1. hexagonal Ni$_2$AsBi in #187: DFT-PBE N(E) within ~0.2 eV of E$_F$ 0.673 states/eV per atom, avg. Fermi velocity v$_F$ 5.128 10⁵ m/s
2. aluminum arsenide (AlAs), neutral As monovacancy ($\mathrm{V_{As}}$), 54-atom cell, As-rich: DFT-PBE formation energy E$_f$ 3.87 eV
3. hexagonal MoNiP$_2$ in #194, neutral P monovacancy ($\mathrm{V_{P}}$), 32-atom cell: DFT (LDA) N(E) within ~0.4 eV of E$_F$ 0.407 states/eV per atom
4. trigonal SnHfS$_4$ in #164, neutral Hf monovacancy ($\mathrm{V_{Hf}}$), 24-atom cell: rev-vdW-DF2 average outward relaxation of the first-neighbor shell around the defect -0.011 Å, maximum atomic displacement in the host lattice 0.063 Å
5. B2 ZnY, Zn-site Hg ($\mathrm{Hg_{Zn}}$), 1 in 16: MACE-MPA-0 (machine-learned potential) ΔE$_{sub}$ -0.25 eV
6. hcp gold, substitutional In ($\mathrm{In_{Au}}$), 1 in 36: DFT-PBEsol unit cell dimension a 2.871 Å, length of lattice vector c 4.789 Å, average distance from the dopant site to its 12 nearest neighbors 2.898 Å, ΔV/V (per-atom volumes) 0.344 %
7. monoclinic Ni$_3$Fe$_2$Mn in #10, (001) surface, 6.1 Å film: DFT (LDA) magnetic moment per atom 1.81 μB/atom
8. monoclinic nickel phosphorus trisulfide (NiPS$_3$) in #12, neutral P monovacancy ($\mathrm{V_{P}}$), 30-atom cell: PBE+D3(BJ) average outward relaxation of the first-neighbor shell around the defect -0.408 Å, maximum atomic displacement in the host lattice 1.050 Å
9. InGaPAs in R3m, (11-20) surface, 4.1 Å film: DFT-PBE avg. NN distance r$_{NN}$ 2.414 Å, geometric slab thickness excluding atomic radii 2.903 Å, closest atom–atom distance 2.313 Å
10. hexagonal FeNi in #187, (11$\bar{2}$0) surface, 4.9 Å film: DFT-PBEsol N(E) within ~0.2 eV of E$_F$ 1.065 states/eV per atom, near-E$_F$ spin polarization -59.67 %, largest on-site spin moment 2.932 Bohr magnetons
11. AlB2-type TiB2 in P6/mmm: DFT-PBEsol average volume per atom 8.4 Å3/atom; vs experiment: volume 8.59 Å³/atom (diffraction)
12. CdZnSSe in R3m, (11-20) surface, 6.0 Å film: DFT-PBEsol electron affinity (EA) 4.00 eV
13. rhombohedral HfPdO$_3$ in #148, (11$\bar{2}$0) surface, 5.5 Å film: DFT-PBE (remark: doubtful: the cells may differ in a second way, such as a distortion that only some of them made, so their differences needn't come from the stated change) electron affinity (EA) 4.87 eV
14. monoclinic AlGa$_2$Sb$_3$ in #8, neutral Sb monovacancy ($\mathrm{V_{Sb}}$) (next to 1 Al and 3 Ga), 30-atom cell, from the pure elements: PBEsol+D3 (remark: doubtful: it includes the strain energy of another functional's geometry) formation energy E$_f$ 3.15 eV
15. hexagonal TaWS$_4$ in #187, neutral Ta monovacancy ($\mathrm{V_{Ta}}$), 24-atom cell: rev-vdW-DF2 N(E) within ~0.4 eV of E$_F$ 0.285 states/eV per atom
16. trigonal HgCdTe$_2$ in #156: PET-OMAD-S (machine-learned potential) formation energy -0.25 eV per atom